## WSSe in P$\bar{6}$m2, No. 187, -0.8% biaxial strain in the (0001) plane
PBE+D3(BJ) results
lattice constant a: 3.187 Å
cell length c: 24.99 Å
crystal density: 8.909 g/cm³
nearest-neighbor distance averaged over all atoms: 2.457 Å
shortest W nearest-neighbour distance: 2.407 Å
longest W–neighbour distance in the first coordination sphere: 2.525 Å

## HfSi2O6 in C222, at 12 GPa
DFT (PBE) results
lattice constant a: 5.060 Å
unit-cell parameter b: 9.148 Å
cell length c: 5.874 Å
crystal density: 4.039 g/cm³
nearest-neighbor distance averaged over all atoms: 1.629 Å
mean distance between the hafnium site and the 4 closest atoms: 1.914 Å

## LuYAl2O6 in R32, at 1.5 GPa
r2SCAN meta-GGA results
lattice constant a: 5.233 Å
cell length c: 12.55 Å
crystal density: 6.928 g/cm³
nearest-neighbor distance averaged over all atoms: 1.947 Å
shortest Al nearest-neighbour distance: 1.877 Å
longest Al–neighbour distance in the first coordination sphere: 1.884 Å

## PdNi$_3$ in Cmmm, No. 65, -1.2% biaxial strain in the (100) plane
DFT (PBEsol) results
lattice constant a: 5.121 Å
unit-cell parameter b: 7.014 Å
cell length c: 2.542 Å
crystal density: 10.28 g/cm³
nearest-neighbor distance averaged over all atoms: 2.516 Å
shortest Pd nearest-neighbour distance: 2.516 Å

## strontium magnesium tungstate in I4/m, No. 87, at 10 GPa
DFT (PBE) results
lattice constant a: 5.496 Å
cell length c: 7.902 Å
crystal density: 6.671 g/cm³
nearest-neighbor distance averaged over all atoms: 2.058 Å
expt.: Sr2MgWO6 (tetragonal perovskite, I4/m) at ambient pressure: a = 5.588 Å (298 K)

## NaCuSe in P4/nmm, No. 129
DFT (PBEsol) results
lattice constant a: 4.027 Å
cell length c: 6.813 Å
crystal density: 4.976 g/cm³
nearest-neighbor distance averaged over all atoms: 2.661 Å
shortest Cu nearest-neighbour distance: 2.512 Å
longest Cu–neighbour distance in the first coordination sphere: 2.512 Å
expt.: a = 4.1, c = 6.82 Å (diffraction)

## ordered Ga$_{0.5}$Al$_{0.5}$N in C2, No. 5
DFT (PBEsol) results
lattice constant a: 9.532 Å
unit-cell parameter b: 5.704 Å
cell length c: 5.576 Å
crystal density: 4.919 g/cm³
nearest-neighbor distance averaged over all atoms: 1.895 Å
β (conventional cell): 123.6 °

## CoNi$_3$Si$_8$ in C2/m, No. 12, -0.75% biaxial strain in the (010) plane
DFT (PBE) results
lattice constant a: 12.59 Å
unit-cell parameter b: 3.855 Å
cell length c: 6.559 Å
crystal density: 4.873 g/cm³
nearest-neighbor distance averaged over all atoms: 2.314 Å
shortest Si nearest-neighbour distance: 2.300 Å

## CuBiTe$_2$ in P3m1, No. 156
DFT (PBE) results
lattice constant a: 4.440 Å
cell length c: 7.880 Å
crystal density: 6.514 g/cm³
nearest-neighbor distance averaged over all atoms: 2.735 Å

## C15 ScAl$_2$, at 3 GPa
DFT (PBEsol) results
lattice constant a: 7.454 Å
crystal density: 3.173 g/cm³
nearest-neighbor distance averaged over all atoms: 2.787 Å
shortest Al nearest-neighbour distance: 2.635 Å
longest Al–neighbour distance in the first coordination sphere: 2.635 Å
ΔV/V$_0$: -3.003 %
expt.: ScAl2 (Fd-3m) at ambient pressure: a = 7.58 Å (powder XRD), density = 3.017 g/cm³ (X-ray density)

## GdAgS$_2$ in R3m, No. 160, -2.4% biaxial strain in the (0001) plane
DFT (PBE) results
lattice constant a: 4.316 Å
cell length c: 19.78 Å
crystal density: 5.140 g/cm³
nearest-neighbor distance averaged over all atoms: 2.553 Å
shortest Ag nearest-neighbour distance: 2.501 Å
longest Ag–neighbour distance in the first coordination sphere: 2.885 Å

## L10 NiFe, -1.5% uniaxial strain along [001]
DFT (PBE) results
lattice constant a: 2.528 Å
cell length c: 3.519 Å
crystal density: 8.453 g/cm³
nearest-neighbor distance averaged over all atoms: 2.509 Å
shortest Fe nearest-neighbour distance: 2.509 Å
longest Fe–neighbour distance in the first coordination sphere: 2.528 Å
expt.: unstrained NiFe (tetrataenite, P4/mmm): density = 8.275 g/cm³ (calculated from cell); unstrained NiFe (tetrataenite, tetraauricupride type, P4/mmm): a = 2.533, c = 3.582 Å (primitive tetragonal cell, Z=1)

## ordered In$_{0.2}$Ga$_{0.4}$Al$_{0.4}$Sb in Imm2, No. 44, at 4 GPa
DFT (PBEsol) results
lattice constant a: 4.299 Å
unit-cell parameter b: 4.304 Å
cell length c: 30.34 Å
crystal density: 5.425 g/cm³
nearest-neighbor distance averaged over all atoms: 2.617 Å
shortest Al nearest-neighbour distance: 2.608 Å

## Ag4ClI3 in P3m1, +2% uniaxial strain along [11-20]
PBE+D3(BJ) results
lattice constant a: 4.378 Å
cell length c: 13.95 Å
crystal density: 5.979 g/cm³
nearest-neighbor distance averaged over all atoms: 2.780 Å
shortest Cl nearest-neighbour distance: 2.630 Å
longest Cl–neighbour distance in the first coordination sphere: 2.705 Å

## Fe$_6$SiO$_8$ in P6$_3$mc, No. 186
PBE+U results
lattice constant a: 6.771 Å
cell length c: 11.48 Å

## TaWSe$_4$ in P$\bar{6}$m2, No. 187, +0.75% uniaxial strain along [11-20]
PBE+D3(BJ) results
lattice constant a: 3.362 Å
cell length c: 12.51 Å
crystal density: 9.190 g/cm³
nearest-neighbor distance averaged over all atoms: 2.562 Å
shortest Ta nearest-neighbour distance: 2.579 Å
longest Ta–neighbour distance in the first coordination sphere: 2.584 Å
expt.: unstrained W0.50Ta0.50Se2 (alloy, CdCl2 type, R-3m): density = 8.999 g/cm³ (powder, X-ray density)